Computed values

## triclinic HfTeSe2S2 (P-1, #2)
LDA results
atomic volume: 24 Å³ per atom

## CdHgSe2 (P3m1), 3 + 3 superlattice
r²SCAN results
basal-plane (⊥ c) lattice thermal conductivity at T = 300 K: 0.985 W/mK

## tetragonal HfTaAg (P4/nmm, #129)
vdW-DF3-opt1 results
density of states within about 0.2 eV of the Fermi energy: 0.851 states/eV per atom

## Ca2Mn2Ge2C (C2/m)
HSE12s results
magnetic moment: 1.1 μ_B/atom

## B2 CoAl (Pm-3m), +1.2% shear strain between [110] and [001]
PET-MAD-S 1.6 (machine-learned potential) results
remark: without LO-TO splitting
ω_max(Γ): 362 cm⁻¹

## tetragonal CsRbGeCl4 (I4mm, #107), +1% uniaxial strain along [110]
PBEsol results
ΔE vs. the undeformed cell: 0.216 meV/atom
longitudinal stress in uniaxial tension (+) or compression (−): 0.217 GPa

## tetragonal ordered Mg0.2Cd0.8O (I-4, #82), -2.25% uniaxial strain along [001], other dimensions held
MACE-MPA-0 (machine-learned potential) results
ΔE vs. the undeformed cell: 2.859 meV/atom
longitudinal stress in uniaxial tension (+) or compression (−): -2.574 GPa

## orthorhombic Pt2PdAl (Fmmm, #69)
HSE06 results
remark: doubtful: it includes the strain energy of another functional's geometry
formation enthalpy: -0.8 eV/atom

## Ti2VAg (P42/mmc)
OFR2 results
formation enthalpy: 0.1 eV/atom

## monoclinic Ba3CoO6 (C2/m, #12)
PBEsol results
minimum optical phonon frequency ω_min at the Γ point (imaginary modes negative): 86.00 cm⁻¹

## orthorhombic MgSc2In (Cmcm, #63)
PET-OMAD-S (machine-learned potential) results
atomic volume: 22 Å³ per atom

## hexagonal Rh3Ni (P-6m2, #187)
PBEsol results
remark: not the ground state; doubtful
intrinsic resistivity at 300 K: 12 μΩ-cm

## trigonal Hf3STe5 (P3m1, #156)
rVV10 results
formation enthalpy: -0.9 eV/atom

## tetragonal MoCrN (P4/nmm, #129), on the lattice of NbCrN
r²SCAN results
computed bandgap: 0.0 eV

## triclinic PN2F5 (P1, #1), at 3 GPa
r²SCAN+D3(BJ) results
remark: doubtful
computed minimum direct band gap: 8.138 eV

## Si3Ge5 (P-43m)
Tersoff (force field) results
mixing energy relative to Ge and Si in the Fd-3m structure: 7.829 meV/atom

## orthorhombic yttrium orthoniobate (YNbO4) (Cmcm, #63)
vdW-DF-C09 results
computed minimum direct band gap: 4.175 eV
lab value: YNbO4 (C2/c): band gap 4.1 eV (powder, absorption edge and luminescence excitation)

## monoclinic K4PdPtS4 (Cm, #8)
r²SCAN+D3(BJ)-ATM+SOC results
remark: doubtful
hole conductivity effective mass (directional harmonic mean): 1.490 m_e

## tetragonal Ba2Al7Sn (P-4m2, #115)
PET-OMat-S (machine-learned potential) results
Voigt–Reuss–Hill shear modulus: 26.39 GPa
Hill Young's modulus E_H: 67.03 GPa
stiffness matrix element C11: 69.98 GPa
stiffness matrix element C12: 36.09 GPa
stiffness matrix element C13: 36.26 GPa
stiffness matrix element C33: 81.29 GPa

## tetragonal MnSi4 (I4/mmm, #139)
PBEsol results
atomic volume: 14 Å³ per atom

## triclinic ordered K0.5Rb0.5IBr0.5Cl0.5 (P1, #1)
PBEsol results
atomic volume: 40 Å³ per atom

## monoclinic ordered Ba2Si0.5Ge0.5O2Se2 (Pm, #6)
r²SCAN results
formation enthalpy: -2.3 eV/atom

## ScGeSbSe4 (R3m)
HSE06 results
computed minimum direct band gap: 0.466 eV

## orthorhombic ordered Ta0.5Nb0.5Co2B2 (Cmmm, #65)
HSE06 results
formation enthalpy: -0.4 eV/atom

## orthorhombic Zn2ZrO4 (Imma, #74)
HSE06 results
computed bandgap: 3.9 eV

## RuPtO4 (Cmmm), +2.4% biaxial strain in the (001) plane
HSE06 results
atomic volume: 11 Å³ per atom

## orthorhombic TaW2 (Cmcm, #63), on the lattice of TaNb2
SG4 results
computed bandgap: 0.0 eV

## trigonal hafnium(IV) telluride (HfTe2) (P-3m1, #164), at 1 GPa
HSE06+D3(BJ) results
density of states within about 0.2 eV of the Fermi energy: 0.188 states/eV per atom
mean Fermi velocity ⟨v_F⟩: 5.057 10⁵ m/s

## orthorhombic MoPAs (Cmc21, #36)
HISS results
density of states within about 0.2 eV of the Fermi energy: 0.098 states/eV per atom

## MgTiNi2 (Fm-3m)
PBEsol results
elastic-constant Debye temperature T_D: 423.6 K

## Hf4GeSi (I422)
PET-MAD-S 1.6 (machine-learned potential) results
Voigt–Reuss–Hill shear modulus: 85.78 GPa
Hill Young's modulus E_H: 207.9 GPa
stiffness matrix element C11: 223.0 GPa
stiffness matrix element C12: 73.91 GPa
stiffness matrix element C13: 65.94 GPa
stiffness matrix element C33: 224.7 GPa

## L11 PtPd
HSE06 results
density of states within about 0.2 eV of the Fermi energy: 1.204 states/eV per atom
mean Fermi velocity ⟨v_F⟩: 4.615 10⁵ m/s